Computed values

compound & space group & system & theory & remark & cell volume per atom [A^3/atom] & lab value \\
\hline
ε-TaN & #189 & (0001)-plane biaxial strain: -1% & revTPSS & - & 11.2 & unstrained TaN (P-62m): volume = 11.34 Å³/atom (diffraction) \\
BaSrHgBi2 & #156 & - & PET-OMAD-S (machine-learned potential) & - & 36.1 & - \\
TiNb & #166 & at a pressure of 2.5 GPa & DFT-PBE & - & 17.7 & - \\
Co3NiSi8 & R-3m & -2% biaxial strain in the (0001) plane & MACE-MPA-0 (machine-learned potential) & - & 12.7 & - \\
alpha-quartz-type FePO4 & - & - & PET-OMat-S (machine-learned potential) & not the ground state & 15.0 & volume = 13.66 Å³/atom (293 K, diffraction) \\
ordered W0.25Mo0.75N & #186 & at a pressure of 2.5 GPa & r2SCAN+SOC & - & 10.0 & - \\
Cu2SeBr2 & #47 & at a pressure of 2 GPa & r2SCAN+D3(BJ) & - & 24.0 & - \\
Ge2Sb2Te5 & #8 & uniaxial [010] strain of +1.2% & DFT-PBEsol & - & 30.2 & - \\
pyrite-type SnO2 & - & (111)-plane biaxial strain: -2% & rigid-ion Morse (force field) & - & 10.8 & unstrained SnO2 (P42/mnm): volume = 11.92 Å³/atom (diffraction) \\
TaNb6C7 & #166 & uniaxial [11-20] strain of +2% & DFT-PBE & - & 11.4 & - \\
Be3ZnTe4 & #160 & - & MACE-MPA-0+D3(BJ) (machine-learned potential) & - & 23.7 & - \\
RhCo11 & #25 & - & DFT-PBEsol & - & 10.7 & - \\
LaTbFeO4 & Cmc21 & - & PBE+U & - & 13.9 & - \\
Al2ZnSnO6 & #187 & - & DFT-PBEsol & - & 11.1 & - \\
GeSb2S4 & #119 & - & PET-MAD-S 1.6 (machine-learned potential) & - & 23.2 & - \\
ordered Hf0.5Ti0.5VO4 & #35 & uniaxial [100] strain of +2.4% & MACE-MPA-0 (machine-learned potential) & - & 11.2 & - \\
rutile-type ZrO2 & - & (001)-plane biaxial strain: +0.5% & DFT-PBEsol & - & 12.8 & unstrained ZrO2 (P21/c): volume = 11.74 Å³/atom (diffraction) \\
RbSn2AsBr2 & P-6m2 & - & DFT-PBE & - & 33.3 & - \\
TiNbCo4 & #216 & (001)-plane biaxial strain: +1.5% & DFT-r2SCAN & doubtful & 12.8 & - \\
B2 ScRu & Pm-3m & -0.75% biaxial strain in the (001) plane & CHGNet 0.3.0 (machine-learned potential) & - & 16.5 & unstrained ScRu (Pm-3m): volume = 16.43 Å³/atom (diffraction) \\
ordered Si1.5Ge0.5C & #8 & - & DFT-PBEsol & - & 13.0 & - \\
ZrSiO4 & #141 & - & rigid-ion Morse (force field) & - & 10.9 & volume = 10.93 Å³/atom (diffraction) \\
ordered Nb0.8Ta0.2N & #139 & - & MACE-MPA-0 (machine-learned potential) & - & 11.1 & - \\
ordered Cd0.8Hg0.2Se0.4Te0.6 & #44 & - & DFT-PBEsol & - & 31.8 & - \\